Calculated properties

tetragonal Ni$_{3}$Y (space group P-4m2, no. 115) / r2SCAN / net magnetization 0.15 μ_B/atom [experiment: Ni3Y (R-3m): saturation moment per atom 0.04 μB]
rhombohedral Ta$_{3}$YC$_{4}$ (space group R-3m, no. 166) / PBEsol / shear elastic modulus 200 GPa / modulus of elasticity in tension 484 GPa
Mg3SeS2 (space group Immm) / DD-RSH-CAM with spin-orbit coupling / calculated band gap E$_{g}$ 3.77 eV
tetragonal LaCa$_{4}$AsSe$_{4}$ (space group I4/m, no. 87) / r2SCAN+rVV10 / theoretical density 4.29 g/cm^3 / ΔE vs. competing phases 39 meV atom⁻¹ / cohesive energy per atom 4.89 eV atom⁻¹
Cr5B3 (space group I4/mcm), (114) surface, no spin / r2SCAN / surface formation energy 3.71 J/m^2
Cr3B4 (space group Immm) / r2SCAN / atomic volume 8.2 Å3/atom [experiment: volume 8.20 Å³/atom (diffraction)]
β-MnTe$_{2}$O$_{5}$ / r2SCAN+U / shear elastic modulus 29 GPa / modulus of elasticity in tension 74 GPa
NiPt4Ga2 (space group Ibam) / r2SCAN / theoretical density 15.99 g/cm^3 / cohesive energy per atom 5.16 eV atom⁻¹ / density of states at the Fermi level 0.419 per eV per atom
tetragonal Pt$_{2}$Pd$_{5}$Ni (space group P4/mmm, no. 123) / r2SCAN / formation energy from the elements -0.06 eV atom⁻¹
tetragonal In$_{4}$K (space group I4/mmm, no. 139) / r2SCAN / theoretical density 5.52 g/cm^3 / ΔE vs. competing phases -39 meV atom⁻¹ / cohesive energy per atom 2.34 eV atom⁻¹ / density of states at the Fermi level 0.25 per eV per atom
tetragonal CaB$_{2}$C$_{2}$ (space group I4/mcm, no. 140) / the study of doping limits (r2SCAN, against HSE06's band edges) / VBM-referenced Fermi energy at the hole-doping limit -0.24 eV / n-type dopability limit below the conduction-band minimum (CBM) -1.96 eV
orthorhombic NbBaCN (space group Cmce, no. 64) / r2SCAN / formation energy from the elements -0.65 eV atom⁻¹
rhombohedral V$_{6}$Mg$_{6}$LiO$_{13}$ (space group R-3, no. 148) / r2SCAN / shear elastic modulus 116 GPa / modulus of elasticity in tension 286 GPa
RhTa7Nb7ReO40 (space group Cm) / r2SCANh / formation energy from the elements -2.71 eV atom⁻¹
trigonal Sr$_{2}$Si$_{2}$H$_{7}$ (space group P-3, no. 147) / r2SCAN / net magnetization 0.00 μ_B/atom
LiCoV4O8 (space group F-43m) / r2SCAN / theoretical density 4.65 g/cm^3 / ΔE vs. competing phases 9 meV atom⁻¹ / cohesive energy per atom 5.85 eV atom⁻¹ / density of states at the Fermi level 0.35 per eV per atom
orthorhombic Cr$_{2}$BeO$_{4}$ (space group Pnma, no. 62), (121) face / r2SCAN / IP 5.29 eV
monoclinic UPbBa$_{2}$O$_{6}$ (space group P2$_{1}$/c, no. 14) / r2SCAN / K$_{0}$ 98 GPa
orthorhombic BiCu (space group Pmma, no. 51) / r2SCAN / net magnetization 0.00 μ_B/atom
orthorhombic HfGdKO$_{4}$ (space group Cmcm, no. 63) / r2SCAN / atomic volume 14.7 Å3/atom
anti-Ruddlesden-Popper Ca$_{4}$P$_{2}$O / r2SCAN / net magnetization 0.00 μ_B/atom
monoclinic Bi$_{2}$Y$_{2}$Sr$_{9}$Se$_{9}$ (space group C2/m, no. 12), nonmagnetic calculation / r2SCAN / formation energy from the elements -2.09 eV atom⁻¹
tetragonal Al$_{10}$Ni$_{5}$Fe$_{4}$ (space group I4/m, no. 87), neutral Fe vacancy / PBEsol / net magnetic moment of the vacancy supercell relative to the pristine supercell 0.00 μ_B
tetragonal In$_{2}$Ba$_{6}$O$_{9}$ (space group I4/m, no. 87) / r2SCAN / theoretical density 6.02 g/cm^3 / ΔE vs. competing phases 15 meV atom⁻¹ / cohesive energy per atom 5.03 eV atom⁻¹
triclinic Hf$_{3}$Zn$_{8}$Mg$_{24}$Li$_{4}$O$_{40}$ (space group P1, no. 1) / r2SCAN / shear elastic modulus 103 GPa / modulus of elasticity in tension 253 GPa
trigonal Ti$_{4}$Si$_{2}$C$_{3}$ (space group P-3m1, no. 164) / r2SCAN / atomic volume 12.0 Å3/atom
monoclinic NiMgY$_{2}$O$_{6}$ (space group P2$_{1}$/c, no. 14) / r2SCAN+U / shear elastic modulus 99 GPa / modulus of elasticity in tension 250 GPa
K4Ta2Se9 (space group P1) / r2SCAN / calculated band gap E$_{g}$ 1.88 eV
Bi2Pd3S6 (space group P-3m1) / rev-vdW-DF2 / net magnetization 0.00 μ_B/atom
tetragonal VAl$_{2}$LiN$_{4}$ (space group I-42m, no. 121), C substitutional on N / the study of a defect (r2SCAN, along one configuration coordinate) / Huang–Rhys parameter S of the defect center 7.1
Mg11V10O21 (space group Cm), (113) surface / r2SCAN / surface formation energy 1.88 J/m^2
Mg5Co2O8 (space group Immm) / r2SCAN+U / atomic volume 9.7 Å3/atom